With PBE+D3, we obtain for Ga3Al2P2Sb3 in Imm2 (remark: without LO-TO splitting) a highest-frequency Γ mode without LO–TO splitting of 417 cm^-1.
Calculations on PbSrTi2O6 in P4mm with DFT-PBEsol (remark: without LO-TO splitting) yield a highest-frequency Γ mode without LO–TO splitting of 768 cm^-1.
With DFT-PBEsol, we obtain for wurtzite CdTe in P63mc (remark: without LO-TO splitting) a highest-frequency Γ mode without LO–TO splitting of 145 cm^-1. Measurements on CdTe (F-43m) find a highest zone-centre phonon of 141 cm⁻¹ (Raman scattering).
Calculations on MgSnP2 in I-42d with DFT-PBE (remark: without LO-TO splitting) yield a highest-frequency Γ mode without LO–TO splitting of 350 cm^-1.